Simulation summary

r2SCAN+rVV10 run on tetragonal GeReF8 (space group No. 127) finished: net magnetization = 0.00 μ_B/atom
r²SCAN run on beta-strontium bromide (space group No. 225) finished: net magnetization = 0.00 μ_B/atom
HSE run on rhombohedral calcium hexafluoroplumbate (space group No. 148) finished: calculated E_g (direct) = 5.86 eV
GGA-PBE run on Cr7Se8 (space group C2/m) finished: maximum local moment m_max = 3.17 μ_B, saturation magnetisation μ_0M_s = 0.16 T, abs((N_↑ − N_↓)/(N_↑ + N_↓)) at E_F = 21 %, lowest energy among non-FM spin configurations, referenced to FM = -37 meV per magnetic atom
GGA-PBE run on cubic CeRh (space group No. 221) finished: G = 9.3 GPa, E = 27 GPa
r²SCAN run on orthorhombic YbPdAl2 (space group No. 63) finished: E_form = -0.76 eV atom⁻¹
r2SCAN+U run on monoclinic Li5Fe3O8 (space group No. 12) (remark: the magnetic order is undecided) finished: maximum local moment m_max = 3.94 μ_B, saturation magnetisation μ_0M_s = 0.25 T, lowest energy among non-FM spin configurations, referenced to FM = -4 meV per magnetic atom
HSE run on orthorhombic KCuZrSe3 (space group No. 63) finished: calculated band gap = 0.98 eV [expt.: band gap = 0.9 eV (powder, diffuse reflectance)]
HSE run on orthorhombic CaMn2PtO6 (space group No. 65) finished: HSE06 band gap = 0.00 eV
r²SCAN run on orthorhombic CaCr2Se4 (space group No. 74) finished: volume per atom = 22.6 Å^3/atom
r2SCAN+rVV10 run on triclinic Bi2OCl2F2 (space group No. 2) finished: E_compound − E_competing phases = 45 meV atom⁻¹
r²SCAN run on hexagonal PaOF2 (space group No. 194) finished: volume per atom = 12.6 Å^3/atom
r²SCAN run on monoclinic Ti2CO (space group No. 12) finished: volume per atom = 10.0 Å^3/atom
r2SCAN+U run on orthorhombic iron uranate (space group No. 33) finished: volume per atom = 12.8 Å^3/atom [expt.: FeUO4 (Pbcn): volume = 12.42 Å³/atom (diffraction)]
r²SCAN run on orthorhombic Na2PdO2 (space group No. 71) finished: E_form = -1.24 eV atom⁻¹
HSE run on tetragonal CdZnBe2Te4 (space group No. 121) finished: calculated band gap = 2.45 eV
GW (G₀W₀@r2SCAN) run on hexagonal KBaAs (space group No. 194), start: r²SCAN finished: calculated band gap = 1.42 eV
GGA-PBE run on hexagonal SmNi3Zn2 (space group No. 191) finished: incompressibility = 118 GPa
r²SCAN run on tetragonal K2NaIF2 (space group No. 123) finished: net magnetization = 0.00 μ_B/atom
r²SCAN run on tetragonal LiMn2ZnN (space group No. 123) finished: current spin polarization along the optimal direction = 15 %, largest altermagnetic band splitting = 1.53 eV, avg. altermagnetic splitting ΔE_avg = 0.319 eV, altermagnetic (AM) stabilisation energy ΔE = min(E_non-AM) − min(E_AM) = 52.5 meV per magnetic atom
r2SCAN+U run on orthorhombic CrVO3 (space group No. 73) finished: E_form = -2.42 eV atom⁻¹
r2SCAN+U+rVV10 run on orthorhombic MnFeBr4 (space group No. 18) finished: calculated density = 4.66 g cm⁻³, E_compound − E_competing phases = 45 meV atom⁻¹
GGA-PBE run on hexagonal KAuSn (space group No. 194) finished: net magnetization = 0.00 μ_B/atom
r²SCAN run on tetragonal PuAsS (space group No. 129) finished: maximum local moment m_max = 4.70 μ_B, saturation magnetisation μ_0M_s = 0.00 T, abs((N_↑ − N_↓)/(N_↑ + N_↓)) at E_F = 0.0 %, lowest energy among non-FM spin configurations, referenced to FM = -15 meV per magnetic atom
r²SCAN run on tetragonal Mo2NF5 (space group No. 123) finished: E_form = -2.27 eV atom⁻¹
r2SCAN+U run on triclinic Na2RuVO6 (space group No. 1) finished: calculated density = 4.55 g cm⁻³, E_compound − E_competing phases = 76 meV atom⁻¹
r²SCAN run on Cu2Te (space group P21/c) finished: E_form = -0.06 eV atom⁻¹ [expt.: Cu2Te (phase not stated): formation enthalpy = -10 kcal/mol (298 K)]
GGA-PBE run on monoclinic Ca2LaBiO6 (space group No. 4) finished: E_form = -2.41 eV atom⁻¹
HSE run on tetragonal calcium sulphate (space group No. 88) finished: net magnetization = 0.00 μ_B/atom
r²SCAN run on orthorhombic MnSn4Te5 (space group No. 31) finished: volume per atom = 33.1 Å^3/atom
PET-OMat, by classical dynamics at 300 K run on CeB2C (space group R-3m), temperature: 3200 finished: linear thermal expansivity at 300 K by molecular dynamics using a universal machine-learned force field = 8.9 10⁻⁶/K
GGA-PBE run on rhombohedral Mn2NCl (space group No. 166) finished: calculated density = 4.86 g cm⁻³, cohesive energy E_c = 3.96 eV atom⁻¹